DFT results

With TASK, we obtain for Si11Sn (Pm) a calculated widest gap near the Fermi level of 0.690 eV and a calculated gap between filled and empty levels of 0.690 eV.

With HSE06+D3(BJ), we obtain for MoS3SeW (Cm) a calculated widest gap near the Fermi level of 1.354 eV and a calculated gap between filled and empty levels of 1.354 eV.

With HSE06, we obtain for the point defect Cl_Br in Br6InSnV (P312) (1 in every 18 substituted) a calculated widest gap near the Fermi level of 2.192 eV, a calculated gap between filled and empty levels of 0.544 eV, a net spin moment of the cell of 6 μB and a largest spin moment on one atom of 2.573 μB.

Calculations on Ti2Cl3I3 (P-62m) with HSE06+D3(BJ) yield a calculated widest gap near the Fermi level of 1.675 eV and a calculated gap between filled and empty levels of 1.675 eV.

With PBEsol, we obtain for a neutral Cl vacancy (site 2 of 2) in KNaSn2Cl6 (R3) (40-atom cell) a calculated widest gap near the Fermi level of 1.639 eV and a calculated gap between filled and empty levels of 0.000 eV.

With B3LYP, we obtain for the point defect Lu_Y (site 2 of 2) in La3O9ScY2 (Cm) (1 in every 4 substituted) a calculated widest gap near the Fermi level of 5.608 eV and a calculated gap between filled and empty levels of 5.608 eV.

Calculations on Sb2Sn2Te5 (P-3m1) with PBE0 yield a calculated widest gap near the Fermi level of 0.980 eV and a calculated gap between filled and empty levels of 0.980 eV.

With MN12-SX, we obtain for the neutral point defect Cd_Pb (next to 5 S and 1 Te) in Cd2Pb2S3Te (P1) (simulation box of 32 atoms) a calculated widest gap near the Fermi level of 1.475 eV and a calculated gap between filled and empty levels of 1.475 eV.

Calculations on the point defect Al_Pt in β-O2Pt (1 in every 8 substituted) with PBEsol yield a calculated widest gap near the Fermi level of 0.517 eV and a calculated gap between filled and empty levels of 0.000 eV. In experiments on O2Pt (P-3m1), the band gap is 1.8 eV (nanostructure, quoted from Jin et al.).

With HSE06, we obtain for Ni2P2O7 (C2/m) (remark: not the ground state) a calculated widest gap near the Fermi level of 4.960 eV, a calculated gap between filled and empty levels of 4.960 eV and a largest spin moment on one atom of 1.787 μB.

With HSE06, we obtain for the point defect Sn_Si in orthorhombic MgO3Si perovskite (dopant: Sn, 25%) a calculated widest gap near the Fermi level of 6.183 eV and a calculated gap between filled and empty levels of 6.183 eV. In experiments on undoped MgO3Si (enstatite, Pbca), the band gap is 8.8 eV (300 K, normal-incidence specular reflectance).

Calculations on the point defect Pd_Ti in HfO4Ti (Pnc2) (1 in every 4 substituted) with r²SCAN yield a calculated widest gap near the Fermi level of 1.761 eV and a calculated gap between filled and empty levels of 1.761 eV. In experiments on HfO4Ti (orthorhombic, Pbcn), the optical gap is 3.42 eV (film, annealed, indirect allowed transition, XPS Hf:Ti 0.38:0.62, optical absorption).

Calculations on LuBi2O4I (P4/mmm) with HSE06 yield a calculated widest gap near the Fermi level of 2.236 eV and a calculated gap between filled and empty levels of 2.236 eV.

With HSE06, we obtain for Ag2BaF8Ti (P2/m) a calculated widest gap near the Fermi level of 4.120 eV and a calculated gap between filled and empty levels of 4.120 eV.

Calculations on stannite Cu2GeS4Zn with BEEF-vdW yield a calculated widest gap near the Fermi level of 0.364 eV and a calculated gap between filled and empty levels of 0.364 eV. In the lab, it shows a band gap of 2.25 eV (stannite, 300 K, direct).

Calculations on the point defect Ge_Si in ilmenite-type O3SiZn (R-3) (dopant: Ge, 7.14%) with LDA yield a calculated widest gap near the Fermi level of 3.704 eV and a calculated gap between filled and empty levels of 3.704 eV.

With r2SCAN+rVV10, we obtain for a neutral O vacancy (3-fold site) in BaNiSe2O8 (R-3) (36-atom cell) a calculated widest gap near the Fermi level of 2.095 eV and a calculated gap between filled and empty levels of 2.095 eV.

Calculations on the neutral point defect V_Cd (site 1 of 3) in Cd3Te4Zn (Pm) (simulation box of 32 atoms) with HSE06 (remark: doubtful: the moment doesn't fit the electron count, so bands are partly filled on this k-mesh) yield a calculated widest gap near the Fermi level of 1.395 eV, a calculated gap between filled and empty levels of 0.000 eV, a net spin moment of the cell of 1.25 μB and a largest spin moment on one atom of 0.199 μB.

With PBEsol, we obtain for the point defect Br_F in CsF3In (R-3) (1 in every 18 substituted) a calculated widest gap near the Fermi level of 2.816 eV and a calculated gap between filled and empty levels of 2.816 eV.

Calculations on rhombohedral AlLaO3 with HSE06 yield a calculated widest gap near the Fermi level of 5.309 eV and a calculated gap between filled and empty levels of 5.309 eV. When AlLaO3 (R-3c) is measured, the band gap is 5.6 eV (perovskite).

Calculations on the neutral point defect Se_i in Cd8S3Se5 (P3m1) (simulation box of 48 atoms) with HSE06 yield a calculated widest gap near the Fermi level of 1.540 eV and a calculated gap between filled and empty levels of 1.540 eV.

With LAK, we obtain for Al5As6In (C2) a calculated widest gap near the Fermi level of 2.128 eV and a calculated gap between filled and empty levels of 2.128 eV.

With evGW0@r2SCAN, we obtain for MgSeTeZn (R3m) a calculated widest gap near the Fermi level of 1.826 eV and a calculated gap between filled and empty levels of 1.826 eV.

With HSE06, we obtain for the neutral point defect Li_i in GeO16SiSn12 (P3m1) (simulation box of 30 atoms) a calculated widest gap near the Fermi level of 2.217 eV and a calculated gap between filled and empty levels of 0.000 eV.